Computed values

When YFe11Ga in P4/nmm is calculated with DFT-r2SCAN, the largest atomic moment is 2.85 μB, the magnetisation is 1.94 T, the size of the spin polarisation at Fermi level is 47 % and the lead of parallel spins over the best other order is 46 meV per magnetic atom. When the (001) surface of ordered NbSe0.5S2.5 in P-1 (against: TiO2) is calculated with r²SCAN+rVV10, the semilocal ionisation energy is 5.02 eV and the semilocal electron affinity is 4.56 eV. When Ca8In2O11 in Cmcm is calculated with DFT-HSE06, the calculated band gap is 4.2 eV. We ran DFT-r2SCAN on K3IrO5 in C2/m and found that its energy to give off O2 is 1.57 eV per molecule and its mass that the first step gives off as O2 is 4.1 %. We ran DFT-r2SCAN on Zr3Re5Be in R-3 and found that its bulk modulus is 236 GPa. When Nd3GdAl4O12 in Pm is calculated with DFT-r2SCAN (remark: 4f moments left out; the magnetic order is undecided), the net moment is 0.3 μB per atom. When the (110) surface of RhCuGa2 in Cmme is calculated with r²SCAN+rVV10, the work function is 4.8 eV. When Zr2Nb3AlGeSi2 in P4_1 is calculated with DFT-r2SCAN, the energy above competing phases is 3 meV/atom, the cohesive energy is 6.07 eV/atom and the states at Fermi level is 0.21 per eV per atom. When Cu2O (dicopper oxide) in Pbcm is calculated with r²SCAN+U+rVV10, the shear modulus is 9 GPa and the Young's modulus is 26 GPa. Measurements on Cu2O (Pn-3m) find a shear modulus of 10.3 GPa (single crystal, ultrasonic) and a Young's modulus of 30.12 GPa. When TiAs2O5 in P2_1/c is calculated with DFT-HSE06, the calculated band gap is 4.6 eV. We ran DFT-r2SCAN on NiWN2 in P6_3/mmc and found that its density is 11.79 g/cm³, its energy above competing phases is 30 meV/atom, its cohesive energy is 5.87 eV/atom and its states at Fermi level is 0.11 per eV per atom. When Tl9GaTi3O12 in Pm is calculated with DFT-r2SCAN, the energy of formation is -1.8 eV per atom.